Calculated properties

formula, space group, experiment, theory, average volume per atom [Å3/atom]
K₂LiCaAu intermetallic, P4/nmm, -, r2SCAN, 41.3
Na₉H₄F₅, C2/m, -, HSE06+D3, 12.1
HgBa₂SbO₆, R-3, -, r2SCAN, 14.9
LiAs₃O₄Cl₂, Cc, -, r2SCAN+rVV10, 16.0
SrSiN₂, P2₁/c, volume 13.81 Å³/atom (diffraction), r2SCAN, 13.8
RbAu₅ intermetallic, P6/mmm, volume 21.29 Å³/atom (diffraction), r2SCAN+rVV10, 21.5
La2Pt2I, P-6m2, -, r2SCANh, 30.4
BiSI, Pmmn, BiSI (Pnma): volume 29.62 Å³/atom (diffraction), r2SCAN+rVV10, 35.3